compound & space group & system & theory & result & experiment \\
\hline
β-zirconium molybdate & - & +1% uniaxial strain along [100] & GW (G0W0@r2SCAN) & calculated smallest direct gap 4.691 eV & - \\
potassium silver zirconium selenide KAg$_{3}$ZrSe$_{4}$ & P$\bar{4}$3m, No. 215 & +1.6% uniaxial strain along [110], other dimensions held & HISS & calculated smallest direct gap 3.215 eV; energy relative to the unstrained cell 0.883 meV/atom; uniaxial stress, positive in tension 0.571 GPa & - \\
silver aluminum sulfide (AgAlS$_{2}$) & P3m1, No. 156 & -2.4% biaxial strain in the (11-20) plane, other dimensions held & HSE12 & calculated smallest direct gap 3.567 eV & unstrained AgAlS2 (I-42d): band gap = 3.13 eV (single crystal, room-temperature gap) \\
ordered GaP$_{0.5}$As$_{0.25}$Sb$_{0.25}$ & P3m1, No. 156 & - & HSE & calculated smallest direct gap 0.337 eV & - \\
yttrium scandium indium nitride YScIn$_{2}$N$_{4}$ & P2/m, No. 10 & +1.2% biaxial strain in the (001) plane & HSE & calculated smallest direct gap 2.999 eV & - \\
ordered Ga$_{0.25}$Al$_{0.75}$N & R3m, No. 160 & -2% biaxial strain in the (0001) plane & evGW@r2SCAN & calculated smallest direct gap 5.339 eV & Ga0.25Al0.75N (alloy, wurtzite, P63mc): band gap = 5.25 eV (film, 300 K, deep-UV photoluminescence) \\
yttrium fluoroselenide (YSeF) & P4/nmm, No. 129 & - & mBEEF & calculated smallest direct gap 1.730 eV & - \\
sodium lanthanum telluride NaLaTe$_{2}$ & R$\bar{3}$m, No. 166 & - & rev-vdW-DF2 & calculated smallest direct gap 2.136 eV & - \\
ordered K$_{1.5}$Rb$_{0.5}$AuSb & Pm, No. 6 & - & HISS & calculated smallest direct gap 1.651 eV; hole mass (harmonic mean over directions) 1.183 m_e & - \\
ordered Cd$_{0.8}$Zn$_{0.2}$Se & I$\bar{4}$m2, No. 119 & - & HSE & calculated smallest direct gap 1.606 eV & - \\
Hf$_{2}$GeTiO$_{8}$ & Cmm2, No. 35 & - & MVS & calculated smallest direct gap 2.717 eV & - \\
TlGaSSe & P63mc & - & HSE06+D3(BJ) & calculated smallest direct gap 0.847 eV; shear modulus (Hill average) 20.69 GPa; Young's modulus (Hill average) 52.10 GPa; elastic constant C11 85.84 GPa; elastic constant C12 26.96 GPa; elastic constant C13 15.81 GPa & - \\